{"compound": "trigonal LaGa2Si2", "space_group": "P-3m1", "system": "As_Si center, 1 in 18", "method": "HSE06", "remark": "doubtful: it includes the strain energy of another functional's geometry", "ΔE_sub [eV]": -0.8}
{"compound": "(100)-oriented tetragonal RuIr2Co surface", "space_group": "I4/mmm", "system": "7.5 Å film", "method": "vdW-DF2", "remark": "doubtful: the cells may be in different spin or electronic states, so their differences needn't come from the stated change", "near-EF spin polarization [%]": -2.02, "largest local magnetic moment (spin contribution) [Bohr magnetons]": 1.140}
{"compound": "CsRbTe3", "space_group": "Cmc21", "system": "(110) surface, 20.5 Å film", "method": "HSE12", "calculated smallest valence-to-conduction band gap at the same k-point [eV]": 1.700}
{"compound": "trigonal BaCa2P2", "space_group": "P-3m1", "method": "r2SCAN", "Hill shear modulus [GPa]": 24.46, "aggregate Young's modulus Y (VRH) [GPa]": 61.53, "C11 [GPa]": 75.25, "C12 [GPa]": 33.16, "C13 [GPa]": 27.55, "C33 [GPa]": 58.49}
{"compound": "Zr2AgAl2", "space_group": "P4/mbm", "system": "(100) surface, 6.6 Å film", "method": "r2SCAN+SOC", "vacuum work function [eV]": 3.8}
{"compound": "Ta4AlC3 MAX phase", "system": "Cu_Al center, 16.7% Cu", "method": "HSE06", "density of states within about 0.4 eV of the Fermi energy [states/eV per atom]": 0.211}
{"compound": "triclinic MgAu8Al2", "space_group": "P-1", "system": "Hg_Al center, 1 in 6", "method": "r2SCAN", "cell parameter a [Å]": 4.063, "b [Å]": 6.672, "length of lattice vector c [Å]": 7.674, "avg. dopant–NN distance (12 neighbors) [Å]": 2.971, "volume change per atom [%]": 1.644}
{"compound": "CuAlTe2", "space_group": "I-42d", "system": "Pb substituting for Al, 1 in 8", "method": "HSE06", "calculated largest energy gap near the Fermi level [eV]": 1.030, "calculated E_LUMO − E_HOMO [eV]": 0.000, "experiment": "undoped CuAlTe2 (I-42d): band gap = 2.18 eV (single crystal, 80 K, absorption edge from transmission and reflection)"}
{"compound": "(010)-oriented monoclinic ordered In0.75Ga0.25P0.25Sb0.75 surface", "space_group": "Cm", "system": "6.6 Å film", "method": "HSE06", "electron affinity χ [eV]": 4.3}
{"compound": "Sc6InN7", "space_group": "R-3", "system": "neutral O interstitial, 28-atom cell", "method": "GW (G₀W₀@r2SCAN)", "calculated largest energy gap near the Fermi level [eV]": 2.154, "calculated E_LUMO − E_HOMO [eV]": 2.154}
{"compound": "tetragonal ordered Rb0.5K0.5MnF3", "space_group": "I-42m", "method": "TASK", "remark": "not the ground state", "net magnetization [μB per atom]": 1.0}
{"compound": "tetragonal HfZrMo", "space_group": "I4mm", "method": "MACE-MPA-0 (machine-learned potential)", "Hill shear modulus [GPa]": 31.04, "aggregate Young's modulus Y (VRH) [GPa]": 85.52, "C11 [GPa]": 185.9, "C12 [GPa]": 91.31, "C13 [GPa]": 86.53, "C33 [GPa]": 153.8}
{"compound": "triclinic BaRh2F12", "space_group": "P-1", "system": "Cl_F center (site 2 of 6), 1 in 24", "method": "LDA", "net spin magnetic moment per cell [Bohr magnetons]": 8, "largest local magnetic moment (spin contribution) [Bohr magnetons]": 1.074}
{"compound": "Nb2RuSi2", "space_group": "C2/m", "system": "neutral Ru vacancy, 30-atom cell, from the pure elements", "method": "r2SCAN+D3(BJ)", "formation enthalpy [eV]": 3.6}
{"compound": "hexagonal TaWGe", "space_group": "P-62m", "method": "PET-MAD-S 1.6 (machine-learned potential)", "heat of formation [eV atom⁻¹]": -0.2}
{"compound": "cubic Mg7Au", "space_group": "Fm-3m", "system": "N_i^× center, 64-atom cell", "method": "HISS", "remark": "doubtful: the cell's symmetry or starting geometry may have kept it from a lower structure", "density of states within about 0.4 eV of the Fermi energy [states/eV per atom]": 0.350}
{"compound": "monoclinic Co8PdPtNi4", "space_group": "Pm", "method": "r2SCAN", "density of states within about 0.4 eV of the Fermi energy [states/eV per atom]": 0.991, "near-EF spin polarization [%]": -70.91, "largest local magnetic moment (spin contribution) [Bohr magnetons]": 1.998, "formation energy referenced to the R3m phases of Co4PtNi2 and Co4PdNi2 [meV per atom]": -1.798}
{"compound": "orthorhombic Ta2RuNi5", "space_group": "Cmmm", "method": "r2SCAN", "heat of formation [eV atom⁻¹]": -0.3}
{"compound": "K3Ag2F7", "space_group": "Ccce", "method": "r2SCAN", "density of states within about 0.4 eV of the Fermi energy [states/eV per atom]": 0.254}
{"compound": "tetragonal V8W", "space_group": "I4/mmm", "method": "HSE06", "density of states within about 0.2 eV of the Fermi energy [states/eV per atom]": 1.125}
{"compound": "Li2TaNbO6", "space_group": "Pmm2", "system": "neutral Nb-on-Ta antisite, 40-atom cell, from the pure elements", "method": "PBEsol", "formation enthalpy [eV]": 0.6}
{"compound": "Ir2CoZn", "system": "(100) film, about 9 Å thick", "method": "r2SCAN", "remark": "doubtful", "density of states within about 0.2 eV of the Fermi energy [states/eV per atom]": 0.749, "near-EF spin polarization [%]": -26.64, "largest local magnetic moment (spin contribution) [Bohr magnetons]": 2.009}
{"compound": "RuCoAl", "space_group": "Cmcm", "system": "(001) surface, 6.4 Å film", "method": "LDA", "remark": "doubtful", "vacuum work function [eV]": 4.9}
{"compound": "monoclinic Au3In4", "space_group": "C2/m", "system": "B_i^× center, 28-atom cell, Au-rich", "method": "HSE06", "remark": "doubtful: it includes the strain energy of another functional's geometry", "formation enthalpy [eV]": 2.9}